Simulation summary

| Formula | Symmetry | System | experiment | Theory | Result |
|---|---|---|---|---|---|
| cubic BaO₃Sn | - | - | a = 4.117 Å (cubic), density = 7.24 g/cm³ | DFT (PBEsol) | length of lattice vector a 4.123 Å; D_calc 7.202 g/cm3; mean distance to the closest neighbouring atom 2.232 Å; shortest O nearest-neighbour distance 2.062 Å; maximum distance from O to its first-shell neighbors 2.062 Å |
| Al₂B₃GaN₆ | P3m1, #156 | P = 6 GPa | - | r2SCAN+rVV10 | length of lattice vector a 2.772 Å; c 14.29 Å; D_calc 4.192 g/cm3; mean distance to the closest neighbouring atom 1.713 Å; shortest N nearest-neighbour distance 1.556 Å; maximum distance from N to its first-shell neighbors 1.919 Å |
| N₈PbSi₅ | R3̄m, #166 | (0001)-plane biaxial strain: +4.5% | - | DFT (PBEsol) | length of lattice vector a 5.905 Å; c 14.03 Å; D_calc 5.404 g/cm3; mean distance to the closest neighbouring atom 1.902 Å; shortest Pb nearest-neighbour distance 2.173 Å; maximum distance from Pb to its first-shell neighbors 2.173 Å |
| InNbO4 | Cmmm | +1% biaxial strain in the (001) plane | - | DFT (PBEsol) | length of lattice vector a 6.830 Å; unit cell dimension b 7.049 Å; c 3.117 Å; D_calc 6.014 g/cm3; mean distance to the closest neighbouring atom 2.009 Å; shortest Nb nearest-neighbour distance 1.967 Å |
| LaPt₅ | P6/mmm, #191 | - | a = 5.393, c = 4.388 Å | DFT (PBEsol) | length of lattice vector a 5.383 Å; c 4.376 Å; D_calc 16.85 g/cm3; mean distance to the closest neighbouring atom 2.754 Å; shortest Pt nearest-neighbour distance 2.683 Å; maximum distance from Pt to its first-shell neighbors 2.691 Å |
| Mo₂Si₆W | C222, #21 | -3% uniaxial strain parallel to [010] | - | DFT (PBEsol) | length of lattice vector a 4.593 Å; unit cell dimension b 7.688 Å; c 6.637 Å; D_calc 7.713 g/cm3; mean distance to the closest neighbouring atom 2.547 Å; shortest Mo nearest-neighbour distance 2.554 Å |
| Cs3Fe2ZnF9 | P63/mmc | - | - | PBE+U | length of lattice vector a 6.256 Å; c 14.88 Å |
| D022 Ni₃V | - | P = 8 GPa | Ni3V (D022, I4/mmm) at ambient pressure: a = 3.542, c = 7.173 Å | DFT (PBE) | length of lattice vector a 3.488 Å; c 7.133 Å; D_calc 8.688 g/cm3; mean distance to the closest neighbouring atom 2.466 Å; shortest Ni nearest-neighbour distance 2.466 Å; maximum distance from Ni to its first-shell neighbors 2.494 Å |
| CNNbW | P3m1, #156 | (0001)-plane biaxial strain: -1.2% | - | DFT (PBE) | length of lattice vector a 2.927 Å; c 17.32 Å; D_calc 11.73 g/cm3; mean distance to the closest neighbouring atom 2.183 Å; shortest N nearest-neighbour distance 2.150 Å; maximum distance from N to its first-shell neighbors 2.320 Å |
| Cd₆Se₅Te | R3, #146 | -1% uniaxial strain parallel to [0001] | - | DFT-LDA | length of lattice vector a 7.479 Å; c 20.91 Å; D_calc 5.887 g/cm3; mean distance to the closest neighbouring atom 2.618 Å; shortest Se nearest-neighbour distance 2.596 Å; maximum distance from Se to its first-shell neighbors 2.634 Å |
| O₄SiTe | Cmmm, #65 | - | - | DFT (PBE) | length of lattice vector a 6.696 Å; unit cell dimension b 6.756 Å; c 2.982 Å; D_calc 5.409 g/cm3; mean distance to the closest neighbouring atom 1.881 Å; shortest O nearest-neighbour distance 1.785 Å |
| O₄TiZr | Pmma, #51 | (001)-plane biaxial strain: -3% | unstrained O4TiZr (orthorhombic, Pbcn): density = 5.06 g/cm³ | DFT (PBEsol) | length of lattice vector a 3.777 Å; unit cell dimension b 3.763 Å; c 10.58 Å; D_calc 4.484 g/cm3; mean distance to the closest neighbouring atom 1.964 Å; shortest Zr nearest-neighbour distance 1.992 Å |